Simulation summary

Li₅Cu in #38
functional: HISS
remark: doubtful: it relaxed to a cell whose proportions differ from the given one's by over 8%
volume per atom: 18 A^3/atom

ZrSnO4 in I-4m2
functional: rigid-ion Morse (force field)
remark: doubtful: it relaxed to a cell whose proportions differ from the given one's by over 8%
volume per atom: 14 A^3/atom

TaIr₂Cu in #139
functional: r2SCAN meta-GGA
volume per atom: 14 A^3/atom

Nb₃Se₂ in #69
functional: r2SCAN+D3(BJ)
volume per atom: 19 A^3/atom

La₆Ru₆Zn₂Cd in #71
functional: r2SCAN meta-GGA
volume per atom: 22 A^3/atom

Ag3AsS4 in Pmn21
functional: r2SCAN meta-GGA
volume per atom: 23 A^3/atom
lab value: volume = 22.33 Å³/atom (diffraction)

Sc₂ZrN₃ in #164
functional: PET-OMat-S (machine-learned potential)
volume per atom: 12 A^3/atom

Sc₅TiAs₆ in #12
functional: MACE-MPA-0 (machine-learned potential)
volume per atom: 20 A^3/atom